First-principles data

VZn5 (space group Cmmm)
functional: HSE
volume: 14.2 Å³ per atom

MgZrN2 (space group R-3m), -2% biaxial strain in the (0001) plane
functional: GGA-PBEsol
volume: 11.0 Å³ per atom

cubic perovskite cesium magnesium chloride, P = 2 GPa
functional: GGA-PBEsol
volume: 24.2 Å³ per atom

TaVSn2 (space group I4mm), at 2 GPa
functional: AM05
volume: 20.0 Å³ per atom

1T-platinum disulfide
functional: r²SCAN+D3(BJ)
volume: 18.5 Å³ per atom
measured: volume 18.26 Å³/atom (diffraction)

TaNbRu₆ (space group P4/mmm, tetragonal)
functional: BEEF-vdW
volume: 14.9 Å³ per atom

MgCd₅S₆ (space group Cm, monoclinic), -3.6% (010) biaxial strain
functional: PET-MAD-S 1.6+D3(BJ) (machine-learned potential)
volume: 23.7 Å³ per atom

BaMgPd₂Ag₂ (space group P3̄m1, trigonal)
functional: HSE
volume: 23.3 Å³ per atom

NaRb2N (space group C2)
functional: MACE-MPA-0 (machine-learned potential)
remark: doubtful
volume: 30.7 Å³ per atom

Sc₃SbGa₄O₁₂ (space group P2, monoclinic)
functional: GGA-PBEsol
volume: 11.9 Å³ per atom

Mo₂CuC (space group P6₃/mmc, hexagonal)
functional: MS-B86bl
volume: 12.8 Å³ per atom

RbB₂NbO₆ (space group R3̄, rhombohedral)
functional: MACE-MPA-0 (machine-learned potential)
remark: doubtful
volume: 14.0 Å³ per atom
measured: RbB2NbO6 (Pc): volume 13.71 Å³/atom (diffraction)

SnGeSi6 (space group P-42m), -2.4% biaxial strain in the (001) plane
functional: GFN1-xTB (tight binding)
volume: 22.7 Å³ per atom

α-Al₄SiC₄, +0.75% [112̄0] uniaxial strain
functional: r²SCAN
volume: 11.2 Å³ per atom
measured: unstrained Al4SiC4 (P63mc): volume 11.20 Å³/atom (298 K, diffraction)

bismuth niobate (space group C2, monoclinic)
functional: HSE
remark: doubtful: two programs disagree under PBEsol
volume: 15.5 Å³ per atom
measured: BiNbO4 (P-1): volume 13.55 Å³/atom (diffraction)

Ca3Ag2Al (space group Cmmm)
functional: WC
volume: 24.5 Å³ per atom